Within HSE06@PBE, ordered Ba$_{0.5}$Sr$_{0.5}$HfO$_{3}$ (space group Fm-3m, #225) (+1% isotropic strain within the (111) plane) is found to have a calculated smallest direct gap of 5.244 eV. CdSnGe<sub>2</sub>O<sub>7</sub> (space group C2) (uniaxial strain ε = +2% along [100]) was studied in HSE06@PBE, where its calculated smallest direct gap equals 3.814 eV. Within PBE, Pb<sub>3</sub>ZrTi<sub>2</sub>O<sub>9</sub> (space group Pmm2) (biaxial ε<sub>∥</sub> = +1%, (001) plane) is found to have a calculated smallest direct gap of 2.326 eV. Mg<sub>2</sub>AsI (space group R3m) was studied in HSE06+D3(BJ), where its calculated smallest direct gap equals 1.520 eV. When GeO2 (rutile, P42/mnm) is measured, the band gap is 4.68 eV (10 K, optical absorption). GeO<sub>2</sub> (space group P4<sub>3</sub>2<sub>1</sub>2) was studied in PBE0@PBE, where its calculated smallest direct gap equals 6.077 eV. In<sub>2</sub>AlGaP<sub>3</sub>As (space group Cm) was studied in PBEsol+D3(BJ), where its calculated smallest direct gap equals 0.779 eV. alpha-LiMgP (uniaxial strain ε = +0.5% along [110]) was studied in GW (G0W0@PBE), where its calculated smallest direct gap equals 3.438 eV. Within PBEsol, SiC<sub>7</sub> (space group P-43m) is found to have a calculated smallest direct gap of 2.745 eV. Within PBE, BiAgO<sub>2</sub> (space group P6<sub>3</sub>/mmc) is found to have a calculated smallest direct gap of 1.665 eV. CdI2-type MgI<sub>2</sub> (space group P-3m1) ([1-100], [11-20] shear strain component = +1.12%) was studied in GW (G0W0@LDA), where its calculated smallest direct gap equals 5.265 eV. VTaO<sub>4</sub> (space group Cmc2<sub>1</sub>) was studied in HSE03, where its calculated smallest direct gap equals 3.263 eV and its largest spin moment on one atom equals 1.528 μB. Within HSE06, CaZnO2 (space group R-3m) is found to have a calculated smallest direct gap of 3.930 eV. As measured, CdSe (P63mc) has a band gap of 1.74 eV (300 K). wurtzite CdSe (space group P6<sub>3</sub>mc) was studied in HSE06, where its calculated smallest direct gap equals 1.157 eV. BaNCSCl (space group P21/m) (+3% uniaxial strain along [010]) was studied in HSE06@PBE, where its calculated smallest direct gap equals 5.442 eV. Experimentally, unstrained ZnIn2Se4 (thiogallate, I-4) has a smallest direct gap of 1.82 eV (300 K, optical). Within PBEsol, ZnIn<sub>2</sub>Se<sub>4</sub> (space group I-4) (+2.25% biaxial strain in (001), no Poisson relaxation) is found to have a calculated smallest direct gap of 0.948 eV. Within HSE06@PBE, NaLiNb<sub>2</sub>O<sub>6</sub> (space group R3) (biaxial ε<sub>∥</sub> = +1.2%, (0001) plane) is found to have a calculated smallest direct gap of 5.034 eV. When unstrained GaSe (R3m) is measured, the band gap is 2.0 eV. Within HSE06@PBE, gamma-GaSe (space group R3m) (biaxial ε<sub>∥</sub> = +1.2%, (0001) plane) is found to have a calculated smallest direct gap of 1.380 eV. In the lab, unstrained BaZrO3 (cubic perovskite, Pm-3m) shows a smallest direct gap of 4.86 eV (UV-visible transmittance). Within GW (G0W0@LDA), cubic BaZrO<sub>3</sub> (space group Pm-3m) (biaxial ε<sub>∥</sub> = +1%, (110) plane) is found to have a calculated smallest direct gap of 4.975 eV. As measured, SiO2 (P42/mnm) has an optical gap of 8.75 eV (single crystal, 290 K, optical absorption threshold). fluorite-type SiO<sub>2</sub> was studied in HSEsol, where its calculated smallest direct gap equals 3.453 eV. Experiment gives BaSrTi2O6 (alloy, Pm-3m) a smallest direct gap of 3.96 eV (film, optical transmittance). BaSrTi2O6 (space group P4/mmm) was studied in rSCAN, where its calculated smallest direct gap equals 2.352 eV. Within B3LYP, Cd<sub>2</sub>Zn<sub>3</sub>SeTe<sub>4</sub> (space group R3m) (P = 1.5 GPa) is found to have a calculated smallest direct gap of 1.705 eV. Within LAK, RbTlF<sub>4</sub> (space group P4/mbm) is found to have a calculated smallest direct gap of 3.338 eV. A free-standing 2D crystal of Ga<sub>2</sub>TeSe (uniaxial strain of +4.5% parallel to the shortest primitive vector, no Poisson relaxation) was studied in PBEsol, where its calculated smallest direct gap equals 1.038 eV. Measurements on SbTaO4 (Pna21) find a band gap of 3.7 eV (powder, diffuse reflectance). SbTaO<sub>4</sub> (space group Pmn2<sub>1</sub>) was studied in WC, where its calculated smallest direct gap equals 2.159 eV. W<sub>2</sub>MoO<sub>9</sub> (space group Cmmm) (biaxial ε<sub>∥</sub> = +3.6%, (001) plane) was studied in HSE06@PBE, where its calculated smallest direct gap equals 2.302 eV. K<sub>2</sub>HgO<sub>2</sub> (space group I4/mmm) (biaxial ε<sub>∥</sub> = -3%, (110) plane) was studied in HSE06@PBE, where its calculated smallest direct gap equals 3.855 eV. Al<sub>2</sub>SbAs (space group P-4m2) was studied in PBEsol0, where its calculated smallest direct gap equals 1.996 eV. SiP2O7 (space group P63/m) (started as P63) was studied in HSE06@PBE, where its calculated smallest direct gap equals 8.130 eV. HfZrGe<sub>2</sub>O<sub>8</sub> (space group C2/m) (uniaxial strain ε = +0.5% along [010]) was studied in GW (G0W0@PBE), where its calculated smallest direct gap equals 2.922 eV. Within PBEsol0, HgZnSSe (space group R3m) (P = 4 GPa) is found to have a calculated smallest direct gap of 1.295 eV. SSeTe2W2 (space group P3m1, no. 156) was studied in HSE06@PBE, where its calculated smallest direct gap equals 1.518 eV. La2WO6 (space group I-42m) was studied in PBE, where its calculated smallest direct gap equals 4.178 eV.